Computed values

Q: What does PBE+D3(BJ) give for Sb2SSeTe (R3m, #160)?
A: The calculated widest gap in the density of states around E$_{F}$ is 0.368 eV and the calculated E$_{LUMO}$ − E$_{HOMO}$ is 0.368 eV.

Task: estimate the r2SCAN+D3(BJ) result for a neutral native Th interstitial in ThTi$_{2}$O$_{6}$ (thorium titanate) (C2/c, no. 15) (36-site supercell).
Answer: calculated widest gap in the density of states around E$_{F}$ 2.923 eV and calculated E$_{LUMO}$ − E$_{HOMO}$ 0.341 eV

Q: What does DFT (PBEsol) give for a neutral B vacancy in MgB$_{2}$TiO$_{6}$ (R$\bar{3}$, no. 148) (40-site supercell)?
A: The calculated widest gap in the density of states around E$_{F}$ is 2.539 eV and the calculated E$_{LUMO}$ − E$_{HOMO}$ is 0.000 eV.

Measurements on Mg0.5Zn0.5O (alloy) find a band gap of 4.5 eV (film, metastable solid solution).
Q: What does PBEsol+D3(BJ) give for Ga substituting for Zn (site 1 of 3) in MgZnO$_{2}$ (Pm, no. 6) (1 out of 6)?
A: The calculated widest gap in the density of states around E$_{F}$ is 1.692 eV and the calculated E$_{LUMO}$ − E$_{HOMO}$ is 0.000 eV.

Q: What does TPSS give for TiPN$_{3}$ (Amm2, no. 38)?
A: The calculated widest gap in the density of states around E$_{F}$ is 0.669 eV and the calculated E$_{LUMO}$ − E$_{HOMO}$ is 0.669 eV.

In experiments on WMoS4 (alloy, P63/mmc), the band gap is 1.4 eV (photoluminescence at ambient conditions).
Q: What does GFN1-xTB (tight binding) give for WMoS$_{4}$ (P$\bar{6}$m2, no. 187) (remark: doubtful: it relaxed to a cell whose proportions differ from the given one's by over 8%)?
A: The calculated widest gap in the density of states around E$_{F}$ is 0.937 eV and the calculated E$_{LUMO}$ − E$_{HOMO}$ is 0.937 eV.

Task: estimate the DFT (r2SCAN) result for a neutral Se vacancy in a sheet of Ga2SeS (36-atom cell).
Answer: calculated widest gap in the density of states around E$_{F}$ 1.255 eV and calculated E$_{LUMO}$ − E$_{HOMO}$ 1.255 eV

Q: What does SCAN give for a neutral Sb vacancy in Al$_{3}$As$_{2}$Sb (Imm2, no. 44) (30-site supercell)?
A: The calculated widest gap in the density of states around E$_{F}$ is 0.392 eV and the calculated E$_{LUMO}$ − E$_{HOMO}$ is 0.254 eV.

Task: estimate the DFT (r2SCAN) result for In$_{3}$Al$_{2}$P$_{3}$As$_{2}$ (R3m, no. 160).
Answer: calculated widest gap in the density of states around E$_{F}$ 1.235 eV and calculated E$_{LUMO}$ − E$_{HOMO}$ 1.235 eV

Task: estimate the DFT (PBEsol) result for a neutral Ca vacancy (4-fold site) in Ca3SnH2 (Cmcm) (24-atom cell).
Answer: calculated widest gap in the density of states around E$_{F}$ 0.438 eV and calculated E$_{LUMO}$ − E$_{HOMO}$ 0.000 eV

Q: What does HSE06@PBE give for B$_{12}$AsP (R3m, no. 160)?
A: The calculated widest gap in the density of states around E$_{F}$ is 3.302 eV and the calculated E$_{LUMO}$ − E$_{HOMO}$ is 3.302 eV.

Experiment gives CsCdBr3 (P63/mmc) an optical gap of 4.1 eV (experimental value quoted from earlier work).
Q: What does HSE06@PBE give for CsNiCl3-type cesium cadmium tribromide?
A: The calculated widest gap in the density of states around E$_{F}$ is 4.030 eV and the calculated E$_{LUMO}$ − E$_{HOMO}$ is 4.030 eV.

In the lab, undoped HfO2 (monoclinic, P21/c) shows a band gap of 5.7 eV.
Q: What does hybrid DFT (HSE06) give for Y substituting for Hf in monoclinic HfO2 (P21/c) (25% Y)?
A: The calculated widest gap in the density of states around E$_{F}$ is 4.447 eV and the calculated E$_{LUMO}$ − E$_{HOMO}$ is 0.151 eV.

Experimentally, unstrained PbFCl (P4/nmm) has a band gap of 5.2 eV (single crystal, reflection spectroscopy).
Task: estimate the HSE06@PBE result for PbFCl (Pmmn, no. 59) ((100) biaxial strain, ε$_{∥}$ = -2%).
Answer: calculated widest gap in the density of states around E$_{F}$ 4.450 eV and calculated E$_{LUMO}$ − E$_{HOMO}$ 4.450 eV

Task: estimate the HSE06@PBE result for a neutral O vacancy in antiperovskite lithium oxide bromide (40-site supercell).
Answer: calculated widest gap in the density of states around E$_{F}$ 3.524 eV and calculated E$_{LUMO}$ − E$_{HOMO}$ 2.017 eV

Task: estimate the DFT (PBE) result for Li$_{2}$VAlO$_{4}$ (P2/m, no. 10).
Answer: calculated widest gap in the density of states around E$_{F}$ 1.937 eV and calculated E$_{LUMO}$ − E$_{HOMO}$ 0.000 eV